First-principles data

At the hybrid DFT (HSE06) level, Sc8Sn4TeSe3 [R-3m] shows a theoretical bandgap energy of 0.0 eV.
According to r2SCAN+rVV10, SnZrHf$_{2}$Te$_{6}$S$_{2}$ [P2/m, No. 10] (in the Hf$_{2}$TiSnTe$_{6}$S$_{2}$ lattice) has a near-Fermi-level density of states (DOS, window half-width ≈ 0.4 eV) of 0.239 states/eV per atom.
At the DFT (r2SCAN) level, AgAuNi$_{2}$Sb$_{4}$ [P2/m, No. 10] shows a ⟨d$_{NN}$⟩ (Sb site, 6-fold coordination) of 2.772 Å.
At the hybrid DFT (HSE06) level, InGa5AsBi5 [P3m1] shows a near-Fermi-level density of states (DOS, window half-width ≈ 0.4 eV) of 0.046 states/eV per atom.
According to MS0, USb [P6$_{3}$/mmc, No. 194] (initialized in the wurtzite phase) has a heat of formation of 0.5 eV atom⁻¹. Measurements on USb (Fm-3m) find a formation enthalpy of -138.1 kJ/mol (298.15 K, National Bureau of Standards selected thermochemical value).
According to TM, Hf5Mo4 [P-3m1] has a heat of formation of 0.0 eV atom⁻¹.
According to r2SCAN+D3(BJ), tellurantimony (Sb$_{2}$Te$_{3}$) (+1.2% [11$\bar{2}$0]/[1$\bar{1}$00] shear strain) has an elastic strain energy of 0.425 meV per atom and a shear stress of 0.347 GPa.
At the DFT (r2SCAN) level, Fe7Co2 [P-3m1] shows a near-Fermi-level density of states (DOS, window half-width ≈ 0.2 eV) of 0.436 states/eV per atom, a spin polarization near the Fermi level of -51.21 % and a largest local spin magnetic moment μ$_{spin}$ of 2.954 μB.
At the AM05 level, FeWV$_{6}$ [Amm2, No. 38] (+1% isotropic strain within the (001) plane) shows a near-Fermi-level density of states (DOS, window half-width ≈ 0.2 eV) of 1.063 states/eV per atom.
At the DFT (r2SCAN) level, cotunnite HfO$_{2}$ (+3% isotropic strain within the (001) plane) shows a half-trace of the in-plane stress tensor (compression negative) of 11.69 GPa.
According to DFT-PBEsol, NiCo$_{3}$Ru$_{2}$ [Pm, No. 6] (under 3 GPa pressure) has a theoretical bandgap energy of 0.0 eV.
At the PET-OMat-S (machine-learned potential) level, Eu3ScPt4 [P4/mmm] shows a volume of 22 A^3/atom.